First-principles data

With PET-OMat-S (machine-learned potential), we obtain for TaNbC2 (Cm) (-1% uniaxial strain along [001]) a V/N of 11.3 A^3/atom.
With r2SCAN+D3(BJ), we obtain for Mo3HfS8 (P-6m2) a V/N of 18.8 A^3/atom.
Calculations on AlB3N4 (Imm2) (at 0.5 GPa) with GFN1-xTB (tight binding) (remark: doubtful: it relaxed to a cell whose proportions differ from the given one's by over 8%) yield a V/N of 11.0 A^3/atom.
With SevenNet-0 (machine-learned potential), we obtain for HfTiSnSiO8 (I-4m2) (at 16 GPa) a V/N of 10.9 A^3/atom.
With PET-OMAD-S (machine-learned potential), we obtain for 2H-CuInO2 (ε_[0001] = +1%, uniaxial) a V/N of 13.7 A^3/atom. When unstrained CuInO2 (R-3m) is measured, the volume is 13.60 Å³/atom (diffraction).
Calculations on WMoN2 (P-3m1) (ε_[0001] = +1%, uniaxial) with PET-OMat-S (machine-learned potential) yield a V/N of 10.2 A^3/atom.
With rev-vdW-DF2, we obtain for W4SeTe7 (P3m1) a V/N of 24.8 A^3/atom.
With PBE+D3(BJ), we obtain for SrCa3Zn2P4 (Amm2) a V/N of 26.0 A^3/atom.